Computed values

Q: What does HSE06 hybrid DFT give for NiWO4 (P2/c) (+3% uniaxial strain along [010])?
A: The mean atomic volume is 11 Å3/atom.
As measured, unstrained NiWO4 (P2/c) has a volume of 10.65 Å³/atom (diffraction).

Q: What does PET-OMat-S+D3(BJ) (machine-learned potential) give for C18H18Cl2N2O2 (P-1) (-2% biaxial strain in the (010) plane)?
A: The mean atomic volume is 10 Å3/atom.
As measured, unstrained C18H18Cl2N2O2 (P-1) has a volume of 10.47 Å³/atom (295 K, diffraction).

Q: What does PET-OMat-S (machine-learned potential) give for Cs2TlCl5 (I4mm, #107) ([110] axis strained uniaxially by +1.5%)?
A: The mean atomic volume is 40 Å3/atom.
As measured, unstrained Cs2TlCl5 (Pnma) has a volume of 32.49 Å³/atom (diffraction).

Task: estimate the HSE06+D3 result for C8H26Al2N4 (P-1) (+2% biaxial strain in the (001) plane).
Answer: mean atomic volume 9 Å3/atom

Task: estimate the HISS result for Mn2Fe3Pt2Co (Pmm2, #25) (remark: doubtful: the cell isn't fully relaxed).
Answer: mean atomic volume 14 Å3/atom

Q: What does AM05 give for ZrNi4Zn2Ge (P4/mmm, #123)?
A: The mean atomic volume is 13 Å3/atom.

Q: What does HSE06 hybrid DFT give for MgBePb2P4 (I-4, #82)?
A: The mean atomic volume is 23 Å3/atom.

Task: estimate the r2SCAN meta-GGA result for LaLu2TaO7 (Cmcm, #63) (under biaxial strain of -0.75% in the (001) plane).
Answer: mean atomic volume 13 Å3/atom

Task: estimate the r2SCAN meta-GGA result for CaInVF6 (P312, #149) ([0001] axis strained uniaxially by +1%).
Answer: mean atomic volume 18 Å3/atom

Q: What does DFT (PBEsol) give for LiMgIr4Sn4 (Pmm2)?
A: The mean atomic volume is 18 Å3/atom.

Q: What does GFN1-xTB (tight binding) give for TaIr7 (Fm-3m, #225)?
A: The mean atomic volume is 15 Å3/atom.

Task: estimate the r²SCAN+D3(BJ) result for SbSe (Imm2, #44) (under biaxial strain of -1.5% in the (010) plane).
Answer: mean atomic volume 28 Å3/atom